Computed values

Compound; Symmetry; Case; Method; Remark; Result; observed
BaLaTe₂; No. 166; -; HSE06 hybrid DFT; doubtful: it includes the strain energy of another functional's geometry; formation enthalpy -1.90 eV/atom; -
SrAg2PbCl6; R-3; -; DFT (PBEsol); -; K_0 25 GPa; -
CaMgAl; No. 74; -; HSE06 hybrid DFT; without LO-TO splitting; highest-frequency Γ mode without LO–TO splitting 328 cm-1; -
Hg₃SSe₂; No. 119; -; r2SCAN meta-GGA; -; lowest zone-centre optic mode frequency (negative when imaginary) 15.63 cm-1; -
VB₃; No. 166; at the lattice parameters of WB₃; DFT (PBEsol); -; "phonon-limited in-plane resistivity ρ_ab at 300 K 45.62 μΩ·cm; phonon-induced electrical resistivity in the c direction at 300 K 45.35 μΩ·cm; electron-phonon coupling strength λ 0.739; 300 K electron mean free path 2.830 nm"; -
TaTi2N3; P31m; -; r2SCAN meta-GGA; -; volume 12.4 Å³ per atom; -
MgCdZn₃S₅; No. 160; -; DFT (PBEsol); -; "directional harmonic mean hole mass ⟨1/m_h*⟩⁻¹ 0.528 m_0; G_VRH 25.33 GPa; Hill-averaged Young's modulus 67.71 GPa; elastic stiffness constant C11 103.8 GPa; elastic stiffness constant C12 53.24 GPa"; -
B1 CdO; -; -; LAK; -; volume 13.7 Å³ per atom; volume = 12.94 Å³/atom (diffraction)
A15 V₃Au; -; +0.8% biaxial strain parallel to (110); DFT (PBEsol); without LO-TO splitting; highest-frequency Γ mode without LO–TO splitting 238 cm-1; -
HfWZr₂C₄; No. 47; -; r2SCAN meta-GGA; -; "volumetric mass density 10.18 g cm⁻³; mean distance to the closest neighbouring atom 2.273 angstrom; a-axis lattice constant 3.245 angstrom; lattice parameter b 4.580 angstrom; c-axis length 6.507 angstrom; mean distance between the zirconium site and the 6 closest atoms 2.295 angstrom"; -
RbBaF₃; No. 161; -; HSE06 hybrid DFT; without LO-TO splitting; highest-frequency Γ mode without LO–TO splitting 356 cm-1; -
Ba₂ErSbO₆; No. 225; -; sX-LDA; -; largest single-site spin moment (m_max) 2.926 μB; -
Na₂PtSe₂; No. 36; [010] axis strained uniaxially by -1.2%; evGW@r²SCAN; -; calculated minimum direct band gap 2.846 eV; -
WAl₅; No. 155; -; AM05; -; average DOS within approximately ±0.2 eV of the Fermi level 0.264 states/eV per atom; -
Ag3TlBi2O6; C2/m; -; r²SCAN+D4; doubtful: the cell and its end members may not have kept one structure; formation energy referenced to the R3̄m phases of AgTlO₂ and AgBiO₂ -16.57 meV/atom; -
Si₇C; No. 25; ε = -2.4% along [100], all other strain components zero; LAK; -; "E(ε) − E(0) 7.295 meV/atom; uniaxial stress σ (positive in tension) -5.439 GPa"; -
Rh3Ir; Pm-3m; -; OFR2; -; volume 13.7 Å³ per atom; -
Cd₅Hg₂S₆Se; No. 44; -; r²SCAN-L; -; effective mass of electrons 0.09 m_0; -
Zn6Se5O; Pm; -; DFT (PBEsol); -; formation enthalpy -0.71 eV/atom; -
Mg₄Bi₂AsPO₁₂; No. 38; at a pressure of 3 GPa; SOGGA; -; volume 12.2 Å³ per atom; -
Au₂AgZn; No. 6; -; BEEF-vdW; -; average DOS within approximately ±0.2 eV of the Fermi level 0.291 states/eV per atom; -
Cu₂NiZrO₄; No. 10; -; r2SCAN meta-GGA; without LO-TO splitting; highest-frequency Γ mode without LO–TO splitting 709 cm-1; -
10H-SiC; No. 156; at a pressure of 4 GPa; r2SCAN meta-GGA; -; static dielectric constant ε_0 9.9; SiC (hexagonal (α), P63mc) at ambient pressure: static permittivity = 10
PbCl2; P21/m; -; DFT (PBEsol); without LO-TO splitting; highest-frequency Γ mode without LO–TO splitting 191 cm-1; -